DFT results

Task: estimate the r2SCAN meta-GGA result for a (001) slab of orthorhombic PbGaO(BO3) [Pnma, No. 62] (O-terminated, with Pb, B, 2 O, O and 2 Ga beneath).
Answer: occupied surface-state level above the bulk VBM 1.68 eV and isotropic surface stress f (tensile positive) -0.1 N/m

Task: estimate the r2SCAN meta-GGA result for cubic Co-Pt compound CoPt3 [Pm-3m, No. 221].
Answer: net magnetization 0.77 Bohr magnetons per atom
Experimentally, it has a saturation moment per atom of 0.61 μB.

Task: estimate the HSE06 hybrid DFT result for Al on Hf's site in Hf3SnO8 [P2] (site 1c at 0.5 0.5 0).
Answer: E(0/1-) - E_VBM 1.13 eV and E_CBM - E(0/1-) 4.38 eV

Task: estimate the r2SCAN with HSE06 band edges result for As on S's site in Ga5As3S3 [Pmm2] (site 2h at 0.5 0.34 0.27, in the growth that favours it most) (remark: further charges may be stable).
Answer: formation energy at the VBM for charge state 0 0.91 eV and formation energy at the VBM for charge state -1 1.37 eV

Q: What does r2SCAN meta-GGA give for Va(Y)[0] in cubic Laves phase YIr2 (Y-rich)?
A: The energy of formation is 3.46 eV.

Task: estimate the r2SCAN meta-GGA result for the tetragonal Sm-Cu-Sn compound SmCu2Sn2 (102) surface [P4/nmm, No. 129] (Cu-terminated, with Sm beneath).
Answer: vertical relaxation of surface copper (negative towards the centre of the slab) -0.68 Å

Q: What does r2SCAN+rVV10 with HSE06 band edges give for Fe(In) in monoclinic In2Se3 (indium(III) selenide) [Cc, No. 9] (site 4a at 0.03 0.26 0.5)?
A: The number of unpaired spins in charge state 0 is 5 and the number of unpaired spins in charge state -1 is 4.

Task: estimate the r2SCAN meta-GGA result for the orthorhombic Ni-Ir compound NiIr2 (001) surface [Immm, No. 71] (terminated by half a plane of Ni, with Ir beneath).
Answer: vertical relaxation of surface nickel (negative towards the centre of the slab) -0.18 Å

Q: What does r2SCAN+U give for the monoclinic Sr2Ni(PO4)2 (100) surface [P2_1/c, No. 14] (terminated by half a plane of Sr2O2, with PO beneath, from the bulk band edges)?
A: The ionization potential is 5.17 eV.

Q: What does HSE06 hybrid DFT give for a (110) slab of orthorhombic MgB7 (magnesium heptaboride) [Imma, No. 74] (Mg-terminated, with 2 B beneath, from the bulk band edges)?
A: The ionization potential is 5.23 eV.

Q: What does r2SCAN with HSE06 band edges give for Va(O) in zinkosite (zinc sulfate) (site 8d at 0.12 0.07 0.33, in the growth that favours it most) (remark: further charges may be stable; By its imaginary polar vibration the perfect crystal would distort at 0 K, and these numbers are for the undistorted form)?
A: The formation energy at the VBM for charge state +2 is -3.30 eV, the formation energy at the VBM for charge state +1 is -0.82 eV and the formation energy at the VBM for charge state 0 is 0.85 eV.

Task: estimate the HSE06 hybrid DFT result for Te vacancy in HgCd2Te3 [Cmc21] (site 4a at 0 0.17 0.37).
Answer: E(2+/0) - E_VBM 0.63 eV and E_CBM - E(2+/0) 0.43 eV